Simulation summary

Li2Pd5Si (Cmcm) was studied in DFT (r2SCAN), where its volume equals 14 Å³/atom.
Within hybrid DFT (HSE06), Sc6WO12 (R-3) is found to have a volume of 11 Å³/atom. When it is measured, the volume is 11.64 Å³/atom (diffraction).
Within DFT (r2SCAN), TmPdSn (P-62m) is found to have a volume of 21 Å³/atom.
B6La4O15 (C2/c) was studied in DFT (LDA), where its volume equals 10 Å³/atom.
CoHo6Te2 (Amm2) was studied in DFT (r2SCAN), where its volume equals 26 Å³/atom.
Within DFT (r2SCAN), ZnIn2Te4 (I-4) is found to have a volume of 34 Å³/atom.
Ca7Mg4PtO12 (P3m1) was studied in PBE0, where its volume equals 12 Å³/atom.
Within r2SCAN+U+rVV10, GeO3Ti (R-3) is found to have a volume of 14 Å³/atom.